Calculated properties

| crystal | symmetry | case | experiment | method | remark | result |
|---|---|---|---|---|---|---|
| monoclinic AgCrS2 | C2/m | +1.2% (001) biaxial strain | unstrained AgCrS2 (R3m): volume = 17.93 Å³/atom (4 K, diffraction) | PBEsol | - | volume 18.2 Å³/atom |
| trigonal CHfNZr | P3m1 | uniaxial strain ∥ [1-100]: +2.4% | - | r²SCAN | - | lattice constant a 3.258 Å; lattice constant c 5.515 Å; density 9.839 g/cm³; mean distance to the nearest neighbour 2.292 Å; shortest distance from C to its first shell of neighbours 2.286 Å; longest distance from C to its first shell of neighbours 2.338 Å |
| monoclinic Fe3Ni2Pt | C2/m | +3% (001) biaxial strain | - | PBE | - | volume 12.6 Å³/atom |
| tetragonal AlAs2B | P-4m2 | - | - | PBEsol | - | shear modulus (Hill average) 61.51 GPa; Young's modulus (Hill average) 152.1 GPa; elastic constant C11 185.9 GPa; elastic constant C12 27.83 GPa; elastic constant C13 62.91 GPa |
| Cs4BiTaCl12 | R-3m | +0.5% biaxial strain in the (0001) plane | - | PBE | - | calculated band gap 1.19 eV |
| cubic BaO3Ti | - | -1.5% (110) biaxial strain | - | SevenNet-0 (machine-learned potential) | - | energy relative to the unstrained cell 6.284 meV/atom; mean in-plane stress, positive in tension -5.236 GPa |
| monoclinic Se2Zr | P21/c | - | Se2Zr (1T, P-3m1): band gap = 1.1 eV | GW (G₀W₀@PBE) | - | calculated band gap 0.93 eV |
| cubic Cu2O | Pn-3m | +3% (001) biaxial strain | unstrained Cu2O (cuprite, Pn-3m): band gap = 2.1 eV | GW (G₀W₀@LDA) | - | calculated band gap 1.17 eV |
| tetragonal MgO2Sn | P4mm | - | - | MACE-MPA-0 (machine-learned potential) | doubtful: it includes the strain energy of another functional's geometry | formation energy -1.89 eV/atom |
| orthorhombic Ni3Pd | Pmmm | - | - | PBE | - | lattice constant a 2.619 Å; lattice constant b 3.539 Å; lattice constant c 5.227 Å; density 9.684 g/cm³; mean distance to the nearest neighbour 2.495 Å |
| δ′-NNb | P63/mmc | - | volume = 10.55 Å³/atom (diffraction) | LDA | - | volume 10.3 Å³/atom |
| monoclinic ordered Ga0.625Al0.375N | Cm | +2.4% (001) biaxial strain | - | r2SCAN+D3(BJ) | - | calculated band gap 2.66 eV |
| monoclinic AsBr4Cu | C2/m | at 0.5 GPa | - | PBE+D3(BJ) | - | lowest optical phonon at the zone centre (negative if imaginary) -39.53 cm⁻¹ |
| tetragonal Au5Cl4H | I4/mmm | - | - | rVV10 | - | elastic constant C11 21.23 GPa; elastic constant C12 22.06 GPa; elastic constant C13 28.94 GPa; elastic constant C33 77.67 GPa; elastic constant C44 13.88 GPa |
| orthorhombic CaCl2 | Pnnm | - | band gap = 10.5 eV (single crystal, XPS and quantum yield) | GW (G₀W₀@PBE) | doubtful: the cell may not be fully relaxed | calculated band gap 8.56 eV |
| RbLaAl2Ge2 | Pmm2 | - | - | r²SCAN | doubtful: it includes the strain energy of another functional's geometry | formation energy -0.35 eV/atom |
| tetragonal C5Ta4 | I4/m | -1% (001) biaxial strain | - | PBE | - | density of states within about 0.2 eV of the Fermi level 0.381 states/eV per atom; energy relative to the unstrained cell 4.339 meV/atom; mean in-plane stress, positive in tension -5.823 GPa |
| monoclinic CGe4Si4Sn | Cm | -0.8% (001) biaxial strain | - | PBEsol | - | density of states within about 0.2 eV of the Fermi level 0.080 states/eV per atom; energy relative to the unstrained cell 1.382 meV/atom; mean in-plane stress, positive in tension -1.368 GPa |
| BiSbSeTe2 | - | free-standing 2D crystal | - | PBE+D4 | doubtful | electron affinity 4.19 eV |
| orthorhombic Co3Fe3Pt2 | Pmmm | - | - | rSCAN | doubtful: it includes the strain energy of another functional's geometry | formation energy -0.17 eV/atom |
| orthorhombic ordered Mg0.25Cd0.25Zn0.5O | Amm2 | uniaxial strain ∥ [010]: -0.75% | - | PBE | - | longest distance from Cd to its first shell of neighbours 2.253 Å; mean transverse strain 0.214 % |
| monoclinic Ge2N4Si | P21/m | uniaxial strain ∥ [001]: +1% | - | PBE | - | longest distance from Ge to its first shell of neighbours 1.876 Å; mean transverse strain -0.277 % |
| Hf2S8SnV | - | free-standing 2D crystal | - | LDA | - | magnetic moment 0.08 μB/atom |
| cubic Al4AsN3 | P-43m | - | - | r²SCAN | - | volume 13.0 Å³/atom |